Calculated properties

formula; symmetry; functional; result; experimental value
arcanite (K₂SO₄); -; r²SCAN+D3; V/N 15.0 Å³ per atom; volume = 15.17 Å³/atom (15 K, diffraction)
Ag3PO4; P-43n; r²SCAN+rVV10; a-axis length 5.984 angstrom; a = 6 Å (cubic, H2_1 type)
GaZr₂; I4/mcm, No. 140; B3LYP; "a-axis length 6.767 angstrom; length of lattice vector c 5.470 angstrom"; a = 6.712, c = 5.443 Å (CuAl2 type)
cotunnite-type BaH₂; -; HSE06+D3; V/N 17.4 Å³ per atom; volume = 18.54 Å³/atom (diffraction)